Simulation summary

- ScYO2 (space group R-3m): HSE06 volume 15.5 Å³ per atom
- KLaO2 (space group P63/mmc): PBE0 volume 18.7 Å³ per atom [observed: KLaO2 (R-3m): volume 18.49 Å³/atom (diffraction)]